* Ga6SSe5, sheet: HSE06@PBE theoretical energy band gap 2.6 eV
* BaO3Y in Imma, #74: PBE enthalpy of formation -2.7 eV/atom
* Cl4CuGa in P2/m, #10: PBE+D3(BJ) cell volume per atom 21 Å^3/atom; vs measured: Cl4CuGa (P-42c): volume 24.90 Å³/atom (288 K, diffraction)
* trigonal Te in P3_121, #152: PBE+D3 (remark: without LO-TO splitting) ω_max(Γ) 138 cm⁻¹; vs measured: highest zone-centre phonon 142 cm⁻¹ (crystalline tellurium, Raman scattering)
* Al2GaIn3N6 in P3m1, #156, -1% uniaxial strain along [0001]: MACE-MPA-0+D3(BJ) (machine-learned potential) cell volume per atom 13 Å^3/atom
* NiPdSi2 in Pmn2_1, #31: PBEsol longest Ni–X distance (X = first-shell neighbor) 2.802 Å
* Fe2O3 in R-3c, #167, +2% uniaxial strain along [11-20], other dimensions held: rigid-ion Morse (force field) E(ε) − E(0) 4.474 meV/atom, uniaxial stress (tension positive) 7.451 GPa
* Co2NiRu in P-6m2, #187: LAK (remark: not the ground state; doubtful: it includes the strain energy of another functional's geometry) enthalpy of formation 0.2 eV/atom